Computed values

## rhombohedral ZrMnCo3Cu (R3m)
DFT-PBEsol results
volume: 12.4 Å³/atom

## orthorhombic K5H4F (Immm)
DFT-r2SCAN results
energy of formation: -0.81 eV/atom

## tetragonal Mn2Sb (P4/nmm)
PET-OMat-S (machine-learned potential) results
remark: not the ground state
energy of formation: 0.06 eV/atom
lab value: formation enthalpy -27.6 kJ/mol (powder, 298 K, high-temperature direct synthesis calorimetry)

## trigonal Mo3S5Te (P3m1)
r2SCAN+rVV10 results
density of states within about 0.2 eV of the Fermi level: 0.331 states/eV per atom

## triclinic LiSrCuCl3F3 (P1)
HISS results
remark: not the ground state; doubtful: this method may have relaxed the cell to another structure than the given one
volume: 18.2 Å³/atom

## monoclinic ordered HgSe0.75Te0.25 (Cm)
rev-vdW-DF2 results
volume: 32.0 Å³/atom

## tetragonal NaLiTeO4 (I-4)
PBEsol+D3(BJ) results
remark: doubtful: it relaxed to a cell whose proportions differ from the given one's by over 8%
volume: 15.5 Å³/atom

## dolomite-type BaB2SnO6, -1% biaxial strain in the (0001) plane
HSE06+BSE results
binding energy of the lowest direct exciton: 0.953 eV
refractive index at 589 nm with excitons: 1.847

## monoclinic BeZn3S2Se2 (Pm)
PET-MAD-S 1.6 (machine-learned potential) results
energy of formation: -0.94 eV/atom

## CdSnSiO5 (C2/c)
r2SCAN+D3(BJ)-ATM results
lowest optical phonon at the zone centre (negative if imaginary): 15.98 cm⁻¹
mean electronic relative permittivity: 3.481
long-wavelength refractive index (mean over directions): 1.866

## tetragonal ZnRuAs (P4/nmm)
MACE-MPA-0 (machine-learned potential) results
bulk modulus: 104 GPa

## tetragonal Ba2RuRhGe2 (P-4m2)
PBEsol+DMFT results
largest lasting moment of a d shell in the paramagnet: 0.075 μB
largest instantaneous moment of a d shell: 1.430 μB
mass enhancement of the quasiparticles: 1.042